Calculated properties

Mn2N (space group P6_3/mmc, no. 194) (+1.2% biaxial strain in the (0001) plane) was studied in r2SCAN, where its lattice parameter a equals 2.637 Å, its unit-cell parameter c equals 8.701 Å, its crystal density equals 7.850 g/cm^3, its nearest-neighbor distance averaged over all atoms equals 1.954 Å, its minimum distance from N to its nearest neighbors equals 1.954 Å and its longest N–neighbour distance in the first coordination sphere equals 1.954 Å. Experimentally, unstrained Mn2N (phase not stated) has a density of 6.572 g/cm³ (X-ray density). Experimentally, unstrained Mn2N (ζ, hP3, P63/mmc) has a = 2.83 Å. InAl3N2As2 (space group P3m1) was studied in PBEsol, where its lattice parameter a equals 3.644 Å, its unit-cell parameter c equals 12.13 Å, its crystal density equals 4.446 g/cm^3, its nearest-neighbor distance averaged over all atoms equals 2.162 Å, its minimum distance from N to its nearest neighbors equals 1.880 Å and its longest N–neighbour distance in the first coordination sphere equals 2.179 Å. KBiSe2 (space group R3m, no. 160) was studied in r2SCAN, where its lattice parameter a equals 4.258 Å, its unit-cell parameter c equals 23.53 Å, its crystal density equals 5.474 g/cm^3, its nearest-neighbor distance averaged over all atoms equals 3.054 Å, its minimum distance from Se to its nearest neighbors equals 2.969 Å and its longest Se–neighbour distance in the first coordination sphere equals 3.365 Å. Within r2SCAN, La4Se3O4 (space group Amm2, no. 38) (-2.4% biaxial strain in the (010) plane) is found to have a lattice parameter a of 8.347 Å, a unit-cell parameter b of 4.175 Å, a unit-cell parameter c of 12.94 Å, a crystal density of 6.310 g/cm^3, a nearest-neighbor distance averaged over all atoms of 2.449 Å and a minimum distance from O to its nearest neighbors of 2.349 Å. Experimentally, La4Se3O4 (Amm2) has a = 8.59, b = 4.101, c = 13.232 Å (diffraction, on the paper's own axes). Experimentally, unstrained La4Se3O4 (Amm2) has a density of 6.19 g/cm³ (single crystal, directly measured density). Sn5GeSi3C (space group Cm) (at 0.5 GPa) was studied in r2SCAN, where its lattice parameter a equals 21.43 Å, its unit-cell parameter b equals 4.113 Å, its unit-cell parameter c equals 5.827 Å, its crystal density equals 5.120 g/cm^3, its nearest-neighbor distance averaged over all atoms equals 2.394 Å and its minimum distance from C to its nearest neighbors equals 2.215 Å. pyrite-type RuS2 was studied in r2SCAN, where its lattice parameter a equals 5.630 Å, its crystal density equals 6.148 g/cm^3, its nearest-neighbor distance averaged over all atoms equals 2.240 Å, its minimum distance from Ru to its nearest neighbors equals 2.360 Å and its longest Ru–neighbour distance in the first coordination sphere equals 2.360 Å. Measurements on RuS2 (Pa-3) find a = 5.609 Å and a density of 6.14 g/cm³ (C2 type). CdHgZnTe3 (space group Imm2, no. 44) was studied in r2SCAN, where its lattice parameter a equals 4.519 Å, its unit-cell parameter b equals 4.527 Å, its unit-cell parameter c equals 19.34 Å, its crystal density equals 6.387 g/cm^3 and its nearest-neighbor distance averaged over all atoms equals 2.752 Å. Within r2SCAN, stannite Cu2CdSiTe4 (+1% biaxial strain in the (110) plane) is found to have a lattice parameter a of 6.155 Å, a unit-cell parameter c of 11.98 Å, a crystal density of 5.696 g/cm^3, a nearest-neighbor distance averaged over all atoms of 2.603 Å, a minimum distance from Cu to its nearest neighbors of 2.583 Å and a longest Cu–neighbour distance in the first coordination sphere of 2.590 Å. Experiment gives unstrained Cu2CdSiTe4 (stannite, I-42m) a density of 5.86 g/cm³ (300 K, X-ray). Experiment gives unstrained Cu2CdSiTe4 (tetragonal, I-42m) a = 6.12, c = 11.79 Å. Within r2SCAN, Sr2NiCuSb2 (space group P-6m2) (+1.2% biaxial strain in the (0001) plane) is found to have a lattice parameter a of 4.459 Å, a unit-cell parameter c of 9.113 Å, a crystal density of 5.726 g/cm^3, a nearest-neighbor distance averaged over all atoms of 2.852 Å, a minimum distance from Cu to its nearest neighbors of 2.574 Å and a longest Cu–neighbour distance in the first coordination sphere of 2.574 Å. Within r2SCAN, Sc3InN4 (space group Cmmm, no. 65) (+3% biaxial strain in the (001) plane) is found to have a lattice parameter a of 6.596 Å, a unit-cell parameter b of 9.406 Å, a unit-cell parameter c of 3.182 Å, a crystal density of 5.144 g/cm^3, a nearest-neighbor distance averaged over all atoms of 2.283 Å and a minimum distance from N to its nearest neighbors of 2.259 Å. Within r2SCAN, SnSi5C6 (space group P31m) is found to have a lattice parameter a of 5.463 Å, a unit-cell parameter c of 5.172 Å, a crystal density of 4.114 g/cm^3 and a nearest-neighbor distance averaged over all atoms of 1.905 Å. Ti3Au (space group P4/mmm, no. 123) (+2% biaxial strain in the (001) plane) was studied in r2SCAN, where its lattice parameter a equals 3.020 Å, its unit-cell parameter c equals 7.489 Å, its crystal density equals 8.277 g/cm^3, its nearest-neighbor distance averaged over all atoms equals 2.836 Å, its minimum distance from Au to its nearest neighbors equals 2.848 Å and its longest Au–neighbour distance in the first coordination sphere equals 3.020 Å. WMoNiAl (space group F-43m) was studied in r2SCAN, where its lattice parameter a equals 6.097 Å, its crystal density equals 10.71 g/cm^3 and its nearest-neighbor distance averaged over all atoms equals 2.640 Å. SrZn2GaGe (space group Fmm2, no. 42) was studied in r2SCAN, where its lattice parameter a equals 6.072 Å, its unit-cell parameter b equals 6.073 Å, its unit-cell parameter c equals 10.86 Å, its crystal density equals 5.985 g/cm^3, its nearest-neighbor distance averaged over all atoms equals 2.700 Å and its average distance d_avg from Ga to the 5 nearest atoms equals 2.562 Å. Ca4GeSe5 (space group I4, no. 79) was studied in PBEsol, where its lattice parameter a equals 9.219 Å, its unit-cell parameter c equals 5.831 Å, its crystal density equals 4.207 g/cm^3 and its nearest-neighbor distance averaged over all atoms equals 2.836 Å. Within PBEsol, beta-SrCN2 (at 2 GPa) is found to have a lattice parameter a of 3.891 Å, a unit-cell parameter c of 15.02 Å, a crystal density of 3.229 g/cm^3, a nearest-neighbor distance averaged over all atoms of 1.571 Å, a minimum distance from N to its nearest neighbors of 1.235 Å and a longest N–neighbour distance in the first coordination sphere of 1.235 Å. In experiments on SrCN2 (R-3m) at ambient pressure, a = 3.973, c = 15.028 Å (293 K, diffraction). CdI2-type ZrTe2 (+3% uniaxial strain along [1-100]) was studied in r2SCAN+D3(BJ), where its lattice parameter a equals 4.070 Å, its unit-cell parameter c equals 6.662 Å, its crystal density equals 6.129 g/cm^3, its nearest-neighbor distance averaged over all atoms equals 2.904 Å, its minimum distance from Zr to its nearest neighbors equals 2.904 Å and its longest Zr–neighbour distance in the first coordination sphere equals 2.926 Å. Experimentally, unstrained ZrTe2 (CdI2 type, P-3m1) has a = 3.94 Å. Experimentally, unstrained ZrTe2 (P-3m1) has a density of 6.38 g/cm³. Mg2Si (space group Fm-3m) was studied in r2SCAN, where its lattice parameter a equals 6.328 Å, its crystal density equals 2.010 g/cm^3, its nearest-neighbor distance averaged over all atoms equals 2.740 Å, its minimum distance from Si to its nearest neighbors equals 2.740 Å and its longest Si–neighbour distance in the first coordination sphere equals 2.740 Å. When it is measured, a = 6.403 Å (cubic) and the density is 2 g/cm³ (300 K, X-ray). Within r2SCAN, Ta2WMo2 (space group I4mm, no. 107) is found to have a lattice parameter a of 3.201 Å, a unit-cell parameter c of 16.08 Å, a crystal density of 14.87 g/cm^3 and a nearest-neighbor distance averaged over all atoms of 2.747 Å. B3As2Sb (space group Imm2, no. 44) was studied in r2SCAN, where its lattice parameter a equals 3.494 Å, its unit-cell parameter b equals 10.48 Å, its unit-cell parameter c equals 4.949 Å, its crystal density equals 5.571 g/cm^3, its nearest-neighbor distance averaged over all atoms equals 2.099 Å and its minimum distance from B to its nearest neighbors equals 2.072 Å. Sn5SSe3Te (space group R3m, no. 160) (-1.5% uniaxial strain along [0001]) was studied in r2SCAN, where its lattice parameter a equals 4.258 Å, its unit-cell parameter c equals 53.03 Å, its crystal density equals 5.922 g/cm^3, its nearest-neighbor distance averaged over all atoms equals 3.007 Å, its minimum distance from Se to its nearest neighbors equals 3.015 Å and its longest Se–neighbour distance in the first coordination sphere equals 3.020 Å. Within r2SCAN, Ca2Co4B4ON (space group Cmmm) is found to have a lattice parameter a of 4.879 Å, a unit-cell parameter b of 10.32 Å, a unit-cell parameter c of 4.878 Å, a crystal density of 5.263 g/cm^3 and a nearest-neighbor distance averaged over all atoms of 1.828 Å. Within r2SCAN, RbScO2 (space group P4/nmm, no. 129) is found to have a lattice parameter a of 4.021 Å, a unit-cell parameter c of 8.733 Å, a crystal density of 3.821 g/cm^3 and a nearest-neighbor distance averaged over all atoms of 2.194 Å. MoIr3 (space group P63/mmc) (+2.4% biaxial strain in the (11-20) plane) was studied in r2SCAN, where its lattice parameter a equals 5.584 Å, its unit-cell parameter c equals 4.492 Å, its crystal density equals 18.77 g/cm^3, its nearest-neighbor distance averaged over all atoms equals 2.709 Å, its minimum distance from Mo to its nearest neighbors equals 2.714 Å and its longest Mo–neighbour distance in the first coordination sphere equals 2.796 Å. Experiment gives unstrained MoIr3 (MgCd3 type, P63/mmc) a = 5.487, c = 4.385 Å.